DFT results

cubic double perovskite strontium gallium tantalate, (110) biaxial strain, ε = +2%
functional: PBE
average volume per atom: 13.0 Å³ per atom
experimental value: unstrained Sr2GaTaO6 (I4/m): volume = 12.27 Å³/atom (298 K, diffraction)

NiAl3 in R-3m
functional: AM05
ΔE$_{f}$: -0.22 eV per atom
experimental value: NiAl3 (orthorhombic, Pnma): formation enthalpy = -36 kcal/mol (298 K)

Ti$_{2}$TaRu$_{3}$Ge$_{3}$ in Amm2
functional: r2SCAN
remark: doubtful: it includes the strain energy of another functional's geometry
ΔE$_{f}$: -0.59 eV per atom

InGa2AlO6 in R3, +2.4% biaxial strain in the (0001) plane
functional: SevenNet-0 (machine-learned potential)
energy difference ΔE with respect to the unstrained lattice: 14.11 meV/atom
average of the two in-plane principal stresses (tension taken as positive): 8.745 GPa

Ni$_{5}$TlF$_{12}$ in Cmmm
functional: PBE+U
ΔE$_{f}$: -2.25 eV per atom

ZrCo3B2 in P6/mmm
functional: MACE-MPA-0 (machine-learned potential)
average volume per atom: 10.3 Å³ per atom
experimental value: volume = 10.39 Å³/atom (diffraction)

Mo2S3Se, sheet
functional: revPBE
remark: doubtful
IP: 5.40 eV

β-tin(IV) nitride, under uniaxial strain of +2% in the [0001] direction, other dimensions fixed
functional: CHGNet 0.3.0 (machine-learned potential)
energy difference ΔE with respect to the unstrained lattice: 2.484 meV/atom
σ (uniaxial, tension positive): 2.425 GPa

GeSi$_{2}$O$_{6}$ in C222, P = 2 GPa
functional: HSE06@PBE
calculated E$_{g}$ (direct): 6.549 eV

Ba2ScRuO6 in #225
functional: SevenNet-0 (machine-learned potential)
ΔE$_{f}$: -2.49 eV per atom

CdZnTe2 in P63mc
functional: PBEsol
remark: doubtful: it includes the strain energy of another functional's geometry
ΔE$_{f}$: -0.35 eV per atom

ScTiN$_{2}$ in P4/mmm, P = 15 GPa
functional: LDA
average volume per atom: 9.4 Å³ per atom

CdHg5S6 in Pm, -1.5% biaxial strain in the (001) plane
functional: PBE
average volume per atom: 26.3 Å³ per atom

Ba$_{2}$CrMnO$_{6}$ in P-3m1, (0001) biaxial strain, ε = -1%
functional: PBE
average volume per atom: 13.6 Å³ per atom

zinc-blende aluminium phosphide, (110) biaxial strain, ε = +1%
functional: PBEsol
static dielectric constant: 10.6
experimental value: unstrained AlP (F-43m): static permittivity = 9.8 (compilation)

PbMg$_{3}$S$_{2}$Se$_{2}$ in Cmmm
functional: LDA (VWN)
remark: doubtful
electron band mass: 0.31 m0